With r²SCAN, we obtain for the potassium tantalum nitride KTaN2 (I-42d) a cell parameter a of 5.833 Å and a c-axis lattice parameter of 8.628 Å.

Calculations on the iron chromium selenide FeCr2Se4 (C2/m) with r2SCAN+rVV10 yield a net magnetization of 1.43 μB per atom.

With r²SCAN, we obtain for the (11-20) surface of lanthanum yttrium oxide La2YO3 (P-3m1) (t_film = 10.5 Å) an average nearest-neighbor distance of 2.334 Å, a film thickness measured between the outermost atomic centers of 9.292 Å and a shortest interatomic contact of 2.178 Å.

Calculations on NaAsS2 (C2/c) with r²SCAN yield a volume of 22.5 A^3/atom. Measurements on NaAsS2 (P21/c) find a volume of 23.00 Å³/atom (diffraction).

With PBEsol+D3(BJ), we obtain for an In substitutional on Ga in Ba-Ga-Al compound BaGaAl (P4/nmm) (sublattice concentration 1/8) (remark: doubtful: it includes the strain energy of another functional's geometry) a substitutional energy of 0.24 eV.

Calculations on a Sc substitutional on vanadium (4-fold site) in beta-V2O5 (sublattice concentration 1/8) with MGGAC yield a total magnetization of the cell of 1.988 μB and a largest atomic spin magnetic moment of 0.503 μB.

With HSE06, we obtain for the (100) surface of ruthenium niobium oxide RuNbO4 (P-42_1m) (t_film = 9.6 Å) (remark: doubtful) a calculated E_g of 0.88 eV.

With r2SCAN+rVV10, we obtain for a Ba substitutional on K (6-fold site) in potassium platinum phosphide K4PtP2 (R-3m) (sublattice concentration 1/16) a substitutional energy of -1.37 eV.

Calculations on the barium palladium sulfide BaPdS2 (Cmcm) with HSEsol yield a calculated direct gap E_g,dir of 1.437 eV.

With HSE06, we obtain for neutral Mg on the Pd site (site 2 of 4) in Mg-Zr-Pd compound MgZr2Pd9 (P4/mmm) (24-atom supercell) a density of states N(E) averaged over approximately E_F ± 0.4 eV of 0.159 states/eV per atom.

Calculations on the Ru-Co-Cu-Al compound RuCo3CuAl3 (P4mm) with r2SCAN+rVV10 yield a density of states N(E) averaged over approximately E_F ± 0.4 eV of 0.555 states/eV per atom, a spin polarisation near the Fermi level of -38.00 % and a largest atomic spin magnetic moment of 1.997 μB.

With optB88-vdW, we obtain for the (100) surface of Sr2TeH2 (I4/mmm) (12.3 Å film) a calculated E_g of 0.86 eV.

Calculations on the (010) surface of SnSeTe (Pnma) (8.0 Å film) with HSE06 yield a calculated direct gap E_g,dir of 1.023 eV.

Calculations on the vanadium zinc silicide V9Zn2Si16 (P1) (distant pair) with LDA yield a density of states N(E) averaged over approximately E_F ± 0.4 eV of 0.458 states/eV per atom.

Calculations on a Zr substitutional on In in D019 Ti3In (25% Zr substitution) with HSE06 yield a density of states N(E) averaged over approximately E_F ± 0.4 eV of 0.661 states/eV per atom.

Calculations on the (11-20) surface of GaAl5 (P-6m2) (8.5 Å film) with HISS+SOC yield a calculated E_g of 0.00 eV.

With LDA, we obtain for the Mo-Ir compound Mo3Ir (Pm-3n) a density of states N(E) averaged over approximately E_F ± 0.4 eV of 1.113 states/eV per atom.

With r²SCAN, we obtain for the In-Ag compound In3Ag5 (Amm2) a volume of 19.2 A^3/atom.

Calculations on Co2PdSi2 (P4/mbm) with r2SCAN+rVV10 yield a formation energy of -0.44 eV atom⁻¹.

With HISS, we obtain for the (110) surface of MnIr4 (I4/m) (4.2 Å film) (remark: not the ground state) a net magnetization of 1.54 μB per atom.

With HSE06, we obtain for a neutral Si vacancy (site 4 of 8) in SnGe5Si8 (Cm) (42-atom supercell) a calculated max. energy gap near E_F of 0.227 eV, a calculated energy gap between occupied and unoccupied states of 0.000 eV, a total magnetization of the cell of 0.001 μB and a largest atomic spin magnetic moment of 0.045 μB.

With r2SCAN+rVV10, we obtain for a Tc substitutional on Mn in rubidium sodium manganese oxide Rb2NaMnO4 (P2_1/m) (sublattice concentration 1/4) (remark: doubtful: the cell isn't fully relaxed) a calculated max. energy gap near E_F of 1.217 eV and a calculated energy gap between occupied and unoccupied states of 0.884 eV.

With r2SCAN+D3(BJ)-ATM, we obtain for the (010) surface of MgRhSi2 (Cmcm) (8.9 Å film) a γ_surf of 1.43 J/m^2.

Calculations on InAlS2 (Ima2) with HSE06 yield a volume of 24.1 A^3/atom.